Calculated properties

BaPaO3 (space group Pm-3m) by DFT-r2SCAN => K<sub>0</sub> 125 GPa
monoclinic Zr<sub>3</sub>CoSi<sub>3</sub> (space group C2/m) by DFT-r2SCAN => K<sub>0</sub> 156 GPa
tetragonal Sr<sub>2</sub>SeF<sub>2</sub> (space group I4/mmm) by DFT-r2SCAN => K<sub>0</sub> 55 GPa
tetragonal Fe<sub>2</sub>AlB<sub>2</sub> (space group P4/mbm) by DFT-r2SCAN => K<sub>0</sub> 256 GPa [measured: Fe2AlB2 (Cmmm): bulk modulus = 162.4 GPa (298 K, mechanical resonance)]
orthorhombic Sr<sub>4</sub>FePtO<sub>8</sub> (space group Cmmm) by r2SCAN+U => K<sub>0</sub> 118 GPa
orthorhombic EuPtIn<sub>4</sub> (space group Cmcm) by DFT-r2SCAN => K<sub>0</sub> 67 GPa
VMn5Si2 (space group R-3m) by DFT-r2SCAN => K<sub>0</sub> 228 GPa
Sr4AlP4 (space group P42/nmc) by r2SCAN+rVV10 => K<sub>0</sub> 52 GPa
cubic YAg<sub>4</sub>Al (space group F-43m) by DFT-r2SCAN => K<sub>0</sub> 96 GPa
rhombohedral CoTi<sub>3</sub>Se<sub>6</sub> (space group R-3) by DFT-r2SCAN => K<sub>0</sub> 60 GPa
rhombohedral LaScAs<sub>2</sub> (space group R-3m) by DFT-r2SCAN => K<sub>0</sub> 78 GPa
orthorhombic C<sub>2</sub>H<sub>2</sub>O<sub>4</sub> (space group Pbca) by r2SCAN+rVV10 => K<sub>0</sub> 24 GPa
Ca2MgGe2O7 (space group P-421m) by DFT-r2SCAN => K<sub>0</sub> 85 GPa
tetragonal TaVRh<sub>6</sub> (space group P4/mmm) by DFT-r2SCAN => K<sub>0</sub> 283 GPa
Hg3SeS2 (space group Cmc21) by r2SCAN+rVV10 => K<sub>0</sub> 58 GPa
trigonal Sr<sub>3</sub>Al<sub>2</sub>HfO<sub>8</sub> (space group P-3m1) by DFT-r2SCAN => K<sub>0</sub> 116 GPa